LiCNi<sub>3</sub> (Pm-3m, cubic), using the MgCNi<sub>3</sub> cell parameters / GGA-PBE / density of states N(E) averaged over approximately E<sub>F</sub> ± 0.2 eV: 0.850 states/eV per atom / spin polarization near the Fermi level: 24.42 % / maximum site-projected spin moment: 0.211 μB
YSc<sub>2</sub>Ga<sub>3</sub>N<sub>6</sub> (C2, monoclinic) / PET-OMat-S (machine-learned potential) / lowest optical phonon frequency at Γ (imaginary shown as negative): -110.1 cm-1
Sc2LuAlO6 (P-6m2), at 1.5 GPa / LAK / hole effective mass m<sub>h</sub>* harmonically averaged over directions: 1.238 m_e
AgCu<sub>3</sub>Ni<sub>2</sub>Sn<sub>2</sub> (Amm2, orthorhombic), under biaxial strain of +3% in the (010) plane / GGA-PBE / calculated energy gap: 0.00 eV
R-phase BFO, under biaxial strain of -2.25% in the (0001) plane / GGA-PBEsol / total magnetic moment per atom: 0.00 Bohr magnetons per atom [observed: BiFeO3 (perovskite): saturation moment per atom = 0.01 μB (in a saturating field, 5 K, weak ferromagnetism of canted antiferromagnet, epitaxial film, SQUID magnetometry)]
Sr<sub>2</sub>ZrTiO<sub>6</sub> (I4/m, tetragonal) / vdW-DF / calculated smallest valence-to-conduction band gap at the same k-point: 2.545 eV
1T-VTe2 (P-3m1) / HSE06 / total magnetic moment per atom: 0.51 Bohr magnetons per atom
Ag<sub>6</sub>AsPS<sub>6</sub> (R3, rhombohedral), uniaxially strained by +2.4% along [0001], zero transverse strain / r²SCAN / hole effective mass m<sub>h</sub>* harmonically averaged over directions: 0.599 m_e
In<sub>2</sub>AlP<sub>2</sub>As (P3m1, trigonal) / GGA-PBE / formation energy: -0.33 eV per atom
Zr<sub>3</sub>Sc (Pm-3m, cubic) / GGA-PBE / mean atomic volume: 23.3 Å³ per atom
Ta2W3CN4 (Cm) / r²SCAN+rVV10 / density of states N(E) averaged over approximately E<sub>F</sub> ± 0.2 eV: 0.340 states/eV per atom
In2Ga3AlSb6 (Cm) / SevenNet-l3i5 (machine-learned potential) / bulk modulus B<sub>0</sub>: 33 GPa
SnGe3O8 (P2), +2% uniaxial strain along [001] / GGA-PBEsol / longest O bond length in the first coordination shell: 2.092 angstrom / mean ε<sub>trans</sub>: -0.594 %
Bi<sub>2</sub>Sb<sub>2</sub>Te<sub>3</sub>Se<sub>3</sub>, freestanding sheet / GGA-PBEsol / calculated energy gap: 0.41 eV
TaNbCN (R3m, rhombohedral) / PET-OMAD-S (machine-learned potential) / mean atomic volume: 10.8 Å³ per atom
PdMnSi (P-62m, hexagonal) / r²SCAN+rVV10 / density of states N(E) averaged over approximately E<sub>F</sub> ± 0.2 eV: 0.517 states/eV per atom / spin polarization near the Fermi level: -58.81 % / maximum site-projected spin moment: 3.030 μB
ScInN<sub>2</sub> (P4/mmm, tetragonal) / LDA / single-crystal elastic constant C33: 321.5 GPa / single-crystal elastic constant C44: 133.4 GPa
Na2Bi2S3Se (Imm2), -3.6% uniaxial strain along [010], other dimensions held / PET-OMat-S (machine-learned potential) / strain energy: 13.54 meV per atom / tension-positive uniaxial stress: -5.259 GPa
zinc-blende beryllium sulphide / HSE06@PBE / calculated energy gap: 4.06 eV [observed: band gap = 5.5 eV]
In5ScN6 (Pmm2) / GGA-PBE / theoretical density: 6.152 g cm⁻³ / mean nearest-neighbour (NN) spacing: 2.158 angstrom / unit-cell edge length a: 3.556 angstrom / unit-cell parameter b: 10.65 angstrom / lattice parameter c: 5.012 angstrom / Sc-site bond length averaged over the 4 nearest neighbours: 2.114 angstrom
Ga<sub>8</sub>P<sub>3</sub>As<sub>5</sub> (P2, monoclinic), uniaxially strained by -2.25% along [100], zero transverse strain / r²SCAN / mean nearest-neighbour (NN) spacing: 2.374 angstrom / minimum first-shell distance around P: 2.345 angstrom / longest P bond length in the first coordination shell: 2.371 angstrom
LiGa<sub>3</sub> (Pm-3m, cubic) / LDA (VWN) / density of states N(E) averaged over approximately E<sub>F</sub> ± 0.2 eV: 0.351 states/eV per atom
HfTaC<sub>2</sub> (P4/mmm, tetragonal) / PET-MAD-S 1.6 (machine-learned potential) / bulk modulus B<sub>0</sub>: 241 GPa
anatase titania (I4<sub>1</sub>/amd, tetragonal), under biaxial strain of +1.2% in the (001) plane / GGA-PBEsol / hole effective mass m<sub>h</sub>* harmonically averaged over directions: 1.388 m_e / strain energy: 2.792 meV per atom / mean in-plane stress (negative in compression): 3.490 GPa [observed: unstrained TiO2 (anatase, I41/amd): hole mass = 0.8 m_e (298 K)]
Cd5ZnS3Se3 (P3m1) / Stillinger-Weber (force field) / single-crystal elastic constant C44: 33.54 GPa / Poisson's ratio (Voigt–Reuss–Hill average): 0.249 / polycrystalline longitudinal sound velocity: 4.579 km s⁻¹ / aggregate shear-wave velocity V<sub>S</sub>: 2.646 km s⁻¹ / Debye temperature from elastic constants: 297.5 K
CaCuO2 (P4/mmm) / GGA-PBEsol / formation energy: -1.82 eV per atom
CdMn<sub>2</sub>ZnTe<sub>4</sub> (Cm, monoclinic), under biaxial strain of +2% in the (001) plane / GGA-PBEsol / total magnetic moment per atom: 1.25 Bohr magnetons per atom
Bi2RuFeO6 (R3) / LDA / total magnetic moment per atom: 0.37 Bohr magnetons per atom
α-aluminum orthophosphate, shear strain of +2.4% between the [1-100] and [11-20] directions / optB88-vdW (remark: doubtful) / hole effective mass m<sub>h</sub>* harmonically averaged over directions: 3.894 m_e
L12 scandium trialuminide / GGA-PBE (remark: doubtful) / Fermi-surface average of v<sub>F</sub>: 7.184 10⁵ m/s
SnGeSe<sub>4</sub>, freestanding sheet, under an in-plane biaxial strain of -1.2% / GGA-PBE (remark: doubtful: the gap is so narrow that the bands may be inverted) / hole effective mass m<sub>h</sub>* harmonically averaged over directions: 0.334 m_e
fcc cobalt metal / GGA-PBE / single-crystal elastic constant C12: 189.7 GPa / single-crystal elastic constant C44: 156.8 GPa / maximum site-projected spin moment: 1.687 μB / Poisson's ratio (Voigt–Reuss–Hill average): 0.302 / polycrystalline longitudinal sound velocity: 6.367 km s⁻¹ / aggregate shear-wave velocity V<sub>S</sub>: 3.389 km s⁻¹ [observed: C12 = 160 GPa (298 K), C44 = 92 GPa (298 K), Poisson's ratio = 0.337 (β (fcc), 298 K); Co (P63/mmc): transverse speed of sound = 3.049 km/s (298 K); Co (cubic close-packed (fcc), nanocrystalline, Fm-3m): ordered moment = 1.8 μB (film, 21.6 nm, for Co, 300 K, SQUID magnetometry); Co (hcp, P63/mmc): longitudinal speed of sound = 5730 m/s (293 K)]